Computed values

DFT-HSE06 predicts that UPO [P4/nmm] (remark: doubtful) has a volume per atom of 15.3 A^3/atom.
DFT-PBEsol predicts that Rb3KCu2Sb2 [Pm] (-2.4% uniaxial strain along [100]) has a volume per atom of 33.9 A^3/atom.
PET-OMat-S (machine-learned potential) gives AgMn2Nb3 [P4/mmm, no. 123] a volume per atom of 15.8 A^3/atom.
DFT-r2SCAN predicts that RuGe4 [P3_121, no. 152] has a volume per atom of 17.4 A^3/atom.
r2SCAN+D3(BJ) gives C10H8N2S [P-1] a volume per atom of 10.0 A^3/atom. Measurements on it find a volume of 10.49 Å³/atom (120 K, diffraction).
MACE-MPA-0 (machine-learned potential) predicts that Co3RuNbTa [R3m, no. 160] (+0.8% biaxial strain in the (11-20) plane) has a volume per atom of 13.6 A^3/atom.
DFT-r2SCAN gives PbBi3Fe3TiO12 [R3] a volume per atom of 12.6 A^3/atom.
LDA+U predicts that FeRbO6I [P312, no. 149] (at 5 GPa) (remark: doubtful: it relaxed to a cell whose proportions differ from the given one's by over 8%) has a volume per atom of 14.3 A^3/atom.
DFT-r2SCAN gives SnInCu [F-43m, no. 216] (-1% uniaxial strain along [100]) a volume per atom of 21.4 A^3/atom.
DFT-PBEsol gives Co5CuGe3 [P6_3/mcm, no. 193] a volume per atom of 11.4 A^3/atom.
DFT-PBEsol predicts that Zn2HgPbSe4 [P3m1, no. 156] has a volume per atom of 27.3 A^3/atom.
DFT-r2SCAN predicts that φ-In2Ag [I4/mcm, no. 140] (+1.5% uniaxial strain along [110]) has a volume per atom of 22.5 A^3/atom. When unstrained In2Ag (I4/mcm) is measured, the volume is 22.17 Å³/atom (diffraction).
DFT-r2SCAN predicts that AlNi2V [P4/mmm, no. 123] (+1% biaxial strain in the (001) plane) has a volume per atom of 11.8 A^3/atom.
DFT-PBEsol predicts that AlNi6S2 [I4mm, no. 107] has a volume per atom of 12.0 A^3/atom.
rev-vdW-DF2 gives PS [C2/c, no. 15] (at 3 GPa) a volume per atom of 19.7 A^3/atom.
r2SCAN+rVV10 gives AlSc2CuO5 [P3m1, no. 156] a volume per atom of 11.4 A^3/atom.